Simulation summary

Within r2SCAN, HfTiFe2Ir2Al2 [P-4m2] is found to have a volume of 13.8 Å³ per atom.

Within r2SCAN+rVV10, GaCmI [P$\bar{3}$m1] is found to have a volume of 29.7 Å³ per atom.

Within r2SCAN, Ba2CaMg16 [R3m] is found to have a volume of 27.5 Å³ per atom.

LaPdGaAl$_2$ [Imm2] was studied in r2SCAN, where its volume equals 20.3 Å³ per atom.

Within r2SCAN, Hf$_3$IrZn$_2$ [P$\bar{3}$m1] is found to have a volume of 17.6 Å³ per atom.

Li$_3$In(BO$_3$)$_2$ [P2$_1$/c] was studied in r2SCAN, where its volume equals 9.7 Å³ per atom. In the lab, it shows a volume of 9.67 Å³/atom (diffraction).

Within r2SCAN, Ca$_2$TeO$_5$ [C2/c] is found to have a volume of 12.8 Å³ per atom.

Within r2SCAN+rVV10, HgNF [P2$_1$/c] is found to have a volume of 19.8 Å³ per atom.

FrPN$_2$ [C2/c] was studied in r2SCAN, where its volume equals 20.8 Å³ per atom.

Within r2SCAN+rVV10, Cs$_3$AcBi$_2$Te$_6$ [C2/m] is found to have a volume of 42.2 Å³ per atom.

Within r2SCAN, Sr2Au4Zn3Bi [P-4m2] is found to have a volume of 22.8 Å³ per atom.

Hg2CdO2(SO4) [P-1] was studied in r2SCAN, where its volume equals 14.8 Å³ per atom. In the lab, it shows a volume of 14.59 Å³/atom (diffraction).

Within r2SCAN, NiRh$_2$Sn$_6$ [P2$_1$/c] is found to have a volume of 20.4 Å³ per atom.

Ir2ZrSn [P63/mmc] was studied in r2SCAN, where its volume equals 18.2 Å³ per atom.

La5Pb3As [P63/mcm] was studied in r2SCAN, where its volume equals 33.4 Å³ per atom.

Within r2SCAN, Rb$_3$Co(CN)$_6$ (rubidium hexacyanocobaltate(III)) [P2$_1$/c] is found to have a volume of 19.8 Å³ per atom.